DFT results

## Ca2GdO3 (calcium gadolinium oxide) (P-3m1)
SCAN+rVV10 results
remark: not the ground state
total magnetic moment per atom: 1.2 Bohr magnetons per atom

## CrFe2Pd2 intermetallic (I4/mmm), at 1.5 GPa
r²SCAN results
remark: doubtful
total magnetic moment per atom: 0.6 Bohr magnetons per atom

## Sc4RhIn intermetallic (P4/mmm)
r²SCAN+SOC results
remark: doubtful
total magnetic moment per atom: 0.0 Bohr magnetons per atom

## FeB-type MnB (Pnma)
LDA (VWN) results
total magnetic moment per atom: 0.9 Bohr magnetons per atom
expt.: saturation moment per atom = 0.96 μB (0 K)

## NbMn4Mg (F-43m)
WC results
total magnetic moment per atom: 1.3 Bohr magnetons per atom

## CuCrO2 (Cmcm)
TASK results
total magnetic moment per atom: 0.0 Bohr magnetons per atom

## CoC2N2S2 (C2/m), at 2 GPa
r²SCAN+rVV10+SOC results
total magnetic moment per atom: 0.4 Bohr magnetons per atom

## NiFeS2 (P-4m2)
HSE06 results
total magnetic moment per atom: 0.2 Bohr magnetons per atom

## FeCo2Ga intermetallic (Fm-3m), +0.8% biaxial strain in the (001) plane
PBEsol results
total magnetic moment per atom: 1.2 Bohr magnetons per atom
expt.: unstrained FeCo2Ga (Fm-3m): saturation moment per atom = 1.292 μB

## Au2CrO2 (gold chromium oxide) (P-3m1), +0.5% biaxial strain in the (0001) plane
PBEsol results
remark: doubtful: the k-mesh, or the interpolation on it, may be too coarse
total magnetic moment per atom: 0.5 Bohr magnetons per atom

## Ca2CoO3 (calcium cobalt oxide) (P-3m1)
PBEsol+SOC results
total magnetic moment per atom: 0.5 Bohr magnetons per atom

## Ti3Ni2Ga (P4/mmm), on the lattice of Sc3Ni2Ga
BEEF-vdW results
total magnetic moment per atom: 0.4 Bohr magnetons per atom

## MoSbF6 (R-3)
PBEsol+SOC results
total magnetic moment per atom: 0.4 Bohr magnetons per atom

## Cd2MnI6 (cadmium manganese iodide) (P-31m)
optPBE-vdW results
total magnetic moment per atom: 0.6 Bohr magnetons per atom

## MnIrRhSn intermetallic (Pmmm), on the lattice of MnCoIrSn
LDA results
total magnetic moment per atom: 0.9 Bohr magnetons per atom

## L10 PtFe
r²SCAN+SOC results
total magnetic moment per atom: 1.8 Bohr magnetons per atom
expt.: net moment = 1.7 μB/atom